Calculated properties

According to DFT-LDA, C1 Sn1 Zr6 (R-3, no. 148) has a density of states N(E) averaged over approximately EF ± 0.2 eV of 0.943 states/eV per atom.
According to BEEF-vdW, Nb2 Ta5 Ti1 (Imm2, no. 44) has a density of states N(E) averaged over approximately EF ± 0.2 eV of 1.428 states/eV per atom.
At the TM level, Ga1 Si1 Zr6 (P-6m2, no. 187) shows a density of states N(E) averaged over approximately EF ± 0.2 eV of 0.639 states/eV per atom.
At the DFT (PBEsol) level, Al1 Co1 Cu1 (I4mm, no. 107) (+0.75% strain applied along the [100] axis) shows a density of states N(E) averaged over approximately EF ± 0.2 eV of 0.506 states/eV per atom and an average band velocity magnitude at EF of 3.709 10⁵ m/s.
At the WC level, Pd3Ir (P63/mmc) (on the lattice of Pd3Co) shows a density of states N(E) averaged over approximately EF ± 0.2 eV of 1.744 states/eV per atom.
According to vdW-DF-cx, Mn1 Rh1 Zr4 (I422, no. 97) has a density of states N(E) averaged over approximately EF ± 0.2 eV of 1.097 states/eV per atom.
At the r2SCAN meta-GGA level, Ag2 Bi3 In1 (Amm2, no. 38) shows a density of states N(E) averaged over approximately EF ± 0.2 eV of 0.393 states/eV per atom.
According to r2SCAN-L, Nb1 W7 (P4/mmm, no. 123) (+3.6% strain applied along the [110] axis) has a density of states N(E) averaged over approximately EF ± 0.2 eV of 0.376 states/eV per atom.
At the WC level, Ru1 Si1 Zr1 (P-62m, no. 189) (+4.5% strain applied along the [11-20] axis) shows a density of states N(E) averaged over approximately EF ± 0.2 eV of 0.519 states/eV per atom.
At the HSE06 hybrid DFT level, Au3 Ca2 Ga4 Ni1 (P-4m2, no. 115) ((100)-plane biaxial strain: +1.2%) shows a density of states N(E) averaged over approximately EF ± 0.2 eV of 0.364 states/eV per atom and an avg. in-plane stress (+ = tension) of 1.238 GPa.
According to HSE06 hybrid DFT, vanadium monoxide (VO) (P4/nmm, no. 129) has a density of states N(E) averaged over approximately EF ± 0.2 eV of 0.399 states/eV per atom and an average band velocity magnitude at EF of 6.590 10⁵ m/s.
At the DFT (PBEsol) level, Co1 Hf2 (I4/mcm, no. 140) shows a density of states N(E) averaged over approximately EF ± 0.2 eV of 1.053 states/eV per atom, a GH of 33.62 GPa, a Hill-averaged Young's modulus of 93.53 GPa, a second-order elastic constant C11 of 197.8 GPa, a second-order elastic constant C12 of 174.4 GPa and a second-order elastic constant C13 of 83.56 GPa.
According to r2SCAN meta-GGA, MgTi2N (C2/m) (on the lattice of MgZr2N) has a density of states N(E) averaged over approximately EF ± 0.2 eV of 0.769 states/eV per atom and an average band velocity magnitude at EF of 2.634 10⁵ m/s.
According to DFT (PBEsol), Ba3 Bi4 In2 (C2/m, no. 12) (+1.5% strain applied along the [001] axis) has a density of states N(E) averaged over approximately EF ± 0.2 eV of 0.228 states/eV per atom, an elastic strain energy of 0.441 meV/atom and a uniaxial stress (+ tensile, − compressive) of 0.352 GPa.
At the AM05 level, CoLa2C2 (I4/mmm) shows a density of states N(E) averaged over approximately EF ± 0.2 eV of 0.854 states/eV per atom and a maximum spin magnetic moment on a single atom of 0.000 μ_B.
According to DFT (PBEsol), Nb3 Ta1 Ti1 (Fmm2, no. 42) has a density of states N(E) averaged over approximately EF ± 0.2 eV of 1.593 states/eV per atom.
According to LDA (VWN), Nb2 Sn1 (P6_3/mmc, no. 194) has a density of states N(E) averaged over approximately EF ± 0.2 eV of 0.969 states/eV per atom.
According to r2SCAN meta-GGA, Bi2 P1 Sc4 Se1 (P4/mmm, no. 123) has a density of states N(E) averaged over approximately EF ± 0.2 eV of 0.291 states/eV per atom, a GH of 47.39 GPa, a Hill-averaged Young's modulus of 117.8 GPa, a second-order elastic constant C11 of 172.5 GPa, a second-order elastic constant C12 of 28.31 GPa and a second-order elastic constant C13 of 28.21 GPa.
According to r2SCAN meta-GGA, Ag3 Ni4 (I4/mmm, no. 139) has a density of states N(E) averaged over approximately EF ± 0.2 eV of 0.818 states/eV per atom, a spin polarisation near the Fermi level of -61.84 %, a GH of 48.40 GPa, a Hill-averaged Young's modulus of 130.6 GPa, a second-order elastic constant C11 of 225.7 GPa and a second-order elastic constant C12 of 90.67 GPa.
According to HSE06 hybrid DFT, Hf5 Te4 (I4/m, no. 87) has a density of states N(E) averaged over approximately EF ± 0.2 eV of 0.393 states/eV per atom.
At the r2SCAN meta-GGA level, Al1 Cd7 (Fm-3m, no. 225) (remark: doubtful) shows a density of states N(E) averaged over approximately EF ± 0.2 eV of 0.321 states/eV per atom.
According to r2SCAN meta-GGA, Co1 Ga5 U1 (P4/mmm, no. 123) ((001)-plane biaxial strain: +1.5%) has a density of states N(E) averaged over approximately EF ± 0.2 eV of 0.465 states/eV per atom, an elastic strain energy of 5.065 meV/atom and an avg. in-plane stress (+ = tension) of 3.123 GPa.
According to r2SCAN meta-GGA, Al1 C2 Ru1 Zr4 (P-6m2, no. 187) (at a pressure of 12 GPa) has a density of states N(E) averaged over approximately EF ± 0.2 eV of 0.566 states/eV per atom.
At the LDA (VWN) level, fct CoPt shows a density of states N(E) averaged over approximately EF ± 0.2 eV of 1.146 states/eV per atom, an average band velocity magnitude at EF of 3.836 10⁵ m/s, a spin polarisation near the Fermi level of -57.50 % and a maximum spin magnetic moment on a single atom of 1.786 μ_B. In the lab, it shows an ordered moment of 1.7 μB (for Co, on a powder).